{"formula": "H2SnTe", "sg": "No. 166", "xc": "HSE06", "computed E_gap [eV]": 0.00}
{"formula": "CN3RuW3", "sg": "No. 187", "xc": "PBEsol", "DOS within ~0.2 eV of E_F [states/eV per atom]": 0.507}
{"formula": "GeO8Si2Sn", "sg": "No. 71", "xc": "r2SCAN", "harmonic average of the effective mass of holes over crystal directions [mₑ]": 1.342}
{"formula": "YGe3", "sg": "Cmcm", "case": "-1% uniaxial strain along [010]", "xc": "r2SCAN", "softest optical mode frequency at q = 0 (negative if unstable) [cm-1]": 54.89}
{"formula": "In3GaAlN5 (indium gallium aluminum nitride)", "sg": "No. 160", "case": "+3% (10-10) biaxial strain", "xc": "r2SCAN", "remark": "without LO-TO splitting", "maximum zone-center phonon frequency (no LO-TO splitting) [cm-1]": 735}
{"formula": "Cu3S3SeV", "sg": "No. 160", "case": "+1.5% uniaxial strain parallel to [11-20]", "xc": "r2SCAN", "softest optical mode frequency at q = 0 (negative if unstable) [cm-1]": 87.40, "average high-frequency dielectric constant": 7.034, "long-wavelength index of refraction (isotropic average)": 2.652}
{"formula": "LuZrF6 (lutetium zirconium fluoride)", "sg": "No. 225", "xc": "PBEsol", "remark": "without LO-TO splitting", "maximum zone-center phonon frequency (no LO-TO splitting) [cm-1]": 561}
{"formula": "tricobalt nitride", "sg": "No. 182", "xc": "PBEsol", "total magnetic moment per atom [μ_B/atom]": 0.62}
{"formula": "In4GaP2As3", "sg": "R3m", "xc": "r2SCAN", "mean atomic volume [Å^3/atom]": 26.2}
{"formula": "Sr2CaPd3Si6 (strontium calcium palladium silicide)", "sg": "No. 12", "xc": "r2SCAN", "remark": "without LO-TO splitting", "maximum zone-center phonon frequency (no LO-TO splitting) [cm-1]": 329}
{"formula": "BaSr2O3", "sg": "Cmcm", "xc": "r2SCAN", "harmonic average of the effective mass of holes over crystal directions [mₑ]": 0.882, "max. Γ phonon freq. (computed cell) [cm-1]": 466.1, "E_mix (ref. BaO and SrO, both P63/mmc) [meV per atom]": 18.67}
{"formula": "intermetallic Pd2AgSn", "sg": "No. 225", "xc": "r2SCAN", "computed E_gap [eV]": 0.00}
{"formula": "Se4O9", "sg": "R-3", "case": "-1% biaxial strain in the (0001) plane", "xc": "r2SCAN+D3(BJ)", "softest optical mode frequency at q = 0 (negative if unstable) [cm-1]": 67.89}
{"formula": "HgZn3Se4", "sg": "P-43m", "case": "on the lattice of HgZn3S4", "xc": "LDA", "remark": "doubtful", "average high-frequency dielectric constant": 8.727, "long-wavelength index of refraction (isotropic average)": 2.954}
{"formula": "intermetallic Au6Ag", "sg": "No. 123", "xc": "r2SCAN+rVV10", "enthalpy of formation [eV per atom]": 0.04}
{"formula": "AlB2Fe2 MAB phase", "xc": "PBEsol", "remark": "doubtful: it relaxed to a cell whose proportions differ from the given one's by over 8%", "total magnetic moment per atom [μ_B/atom]": 0.47, "lab value": "saturation moment per atom 0.48 μB (2 K, saturation magnetisation)"}
{"formula": "sulfur", "sg": "No. 63", "case": "at a pressure of 4 GPa", "xc": "LDA", "computed direct gap E_g,dir [eV]": 0.971}
{"formula": "InAl2P3 (indium aluminum phosphide)", "sg": "No. 44", "case": "at a pressure of 3 GPa", "xc": "r2SCAN", "remark": "without LO-TO splitting", "maximum zone-center phonon frequency (no LO-TO splitting) [cm-1]": 465}
{"formula": "intermetallic MgYAuGa", "sg": "No. 216", "xc": "MACE-MPA-0 (machine-learned potential)", "mean atomic volume [Å^3/atom]": 20.7}
{"formula": "As5Ga6InSb2", "sg": "No. 44", "case": "+2% (001) biaxial strain", "xc": "r2SCAN", "mean atomic volume [Å^3/atom]": 25.8}
{"formula": "cubic zirconia", "sg": "No. 225", "xc": "PBE0", "computed E_gap [eV]": 5.72, "lab value": "band gap 5.8 eV (cubic fluorite, indirect)"}
{"formula": "C5Si3Ta2", "sg": "No. 156", "case": "-1.5% uniaxial strain parallel to [0001]", "xc": "rSCAN", "DOS within ~0.2 eV of E_F [states/eV per atom]": 0.268}
{"formula": "Ga2In2S5Se", "sg": "No. 5", "case": "-4.5% uniaxial strain parallel to [100]", "xc": "PBEsol", "remark": "without LO-TO splitting", "maximum zone-center phonon frequency (no LO-TO splitting) [cm-1]": 358}
{"formula": "Nb2CrCN2", "sg": "Pm", "xc": "PBEsol", "mean atomic volume [Å^3/atom]": 10.0}
{"formula": "Mg2CdHgTe4 (magnesium cadmium mercury telluride)", "sg": "No. 156", "case": "+2% (0001) biaxial strain", "xc": "DD-r2SCANH", "computed direct gap E_g,dir [eV]": 1.288}
{"formula": "PbSnSSe", "sg": "R3m", "case": "-2% biaxial strain in the (0001) plane", "xc": "TASK", "computed direct gap E_g,dir [eV]": 0.496}
{"formula": "intermetallic ZrNi6Al", "sg": "No. 123", "xc": "r2SCAN", "DOS within ~0.2 eV of E_F [states/eV per atom]": 0.695}
{"formula": "HfO7Si2Sr", "sg": "No. 63", "xc": "r2SCAN+D3(BJ)", "mean atomic volume [Å^3/atom]": 12.8}
{"formula": "intermetallic Mg2AuGa3", "sg": "No. 25", "xc": "HSE06", "mean atomic volume [Å^3/atom]": 18.6}
{"formula": "ZnHgTe2 (zinc mercury telluride)", "sg": "No. 115", "xc": "PET-OMAD-S (machine-learned potential)", "κ_l,avg (300 K) [W m⁻¹ K⁻¹]": 1.569, "lattice thermal conductivity κ_⊥ (normal to c) at 300 K [W m⁻¹ K⁻¹]": 1.758, "lattice thermal conductivity κ_L along c at 300 K [W m⁻¹ K⁻¹]": 1.190, "isotopically pure lattice thermal conductivity κ_pure at 300 K, averaged over x, y and z [W m⁻¹ K⁻¹]": 1.580}
{"formula": "intermetallic Zr4Mo4Al3Ga", "sg": "No. 38", "xc": "mBEEF", "DOS within ~0.4 eV of E_F [states/eV per atom]": 0.522}
{"formula": "HgSeTe3Zn3", "sg": "No. 156", "xc": "PET-OMat-S (machine-learned potential)", "mean atomic volume [Å^3/atom]": 29.8}